rock-salt calcium selenide in Fm-3m, No. 225, under 6 GPa / GGA-PBEsol / hole mass (harmonic mean over directions) 0.352 m_e / shear modulus (Hill average) 42.63 GPa / Young's modulus (Hill average) 107.8 GPa / elastic constant C11 180.0 GPa / elastic constant C12 24.33 GPa
wurtzite zinc sulphide, under uniaxial strain of -2% in the [0001] direction / GGA-PBE / hole mass (harmonic mean over directions) 0.413 m_e / energy relative to the unstrained cell 3.240 meV/atom / uniaxial stress, positive in tension -2.369 GPa [expt.: unstrained ZnS (P63mc): hole mass 1.4 m_e (along c, top)]
cubic HfNiGe in F-43m, No. 216 / GGA-PBEsol / hole mass (harmonic mean over directions) 0.532 m_e / shear modulus (Hill average) 90.91 GPa / Young's modulus (Hill average) 229.1 GPa / elastic constant C11 275.0 GPa / elastic constant C12 101.5 GPa
ceria (CeO2) in Fm-3m, +1.5% biaxial strain in the (001) plane, other dimensions held / GGA-PBEsol (remark: doubtful) / hole mass (harmonic mean over directions) 1.405 m_e